Band gap, by material and method

ThO2 (Fm-3m): calculated: PBE 4.44 eV; mTASK 6.07 eV; HSEsol 6.05 eV; PBE0 6.87 eV; r2SCAN 4.91 eV; HSE06 6.13 eV; CAM-B3LYP, on the r²SCAN structure 9.37 eV; LDA 4.39 eV | experiment: 6.0 eV (optical gap, approximate value); 5.5 eV (approximate); 5.75 eV; 5.4 eV (fluorite (cubic), single crystal, spectroscopic ellipsometry)
MoP2 (Cmc21): calculated: HSE06 0.00 eV; r2SCAN 0.00 eV; BEEF-vdW 0.00 eV; rSCAN 0.00 eV; SOGGA11 0.00 eV; LDA 0.00 eV; r²SCAN+rVV10 0.00 eV; PBE 0.00 eV | experiment: 0 eV (orthorhombic Cmc21, metallic, no gap)
orthorhombic SnCl2: calculated: r2SCAN 3.42 eV; HSE06 3.70 eV; r²SCAN+rVV10 3.14 eV | experiment: 3.9 eV
3R-AgScO2: calculated: LDA 2.08 eV; r2SCAN 2.52 eV; mBJ 2.89 eV; PBE 2.13 eV; PBEsol 2.19 eV; GW (G0W0@PBE) 3.46 eV; GW (G0W0@r²SCAN) 3.70 eV; rSCAN 2.52 eV | experiment: 3.8 eV (optical gap, powder, diffuse reflectance)
PrLuSe3 (Cmcm): calculated: r²SCAN+U, with Pr³⁺ and U = 5 eV, on the r²SCAN+rVV10 structure 0.63 eV; HSE06 0.96 eV; PBEsol 0.00 eV | experiment: 1.56 eV (optical gap, at an unstated temperature, by diffuse reflectance)
AuGa (Pnma): calculated: RPBE 0.00 eV; HSE06 0.00 eV; r²SCAN+SOC 0.00 eV; r²SCAN+rVV10 0.00 eV; TPSS 0.00 eV; r2SCAN 0.00 eV; LDA 0.00 eV; PBEsol 0.00 eV | experiment: 0 eV (B31, a metal, no gap)
BaNbO(IO3)5 (Cc): calculated: HSE06 4.22 eV; r2SCAN 3.34 eV; r²SCAN+rVV10 3.29 eV | experiment: 3.64 eV
Ba3GeTeS4 (Pnma): calculated: HSEsol 2.84 eV | experiment: 2.5 eV (orthorhombic)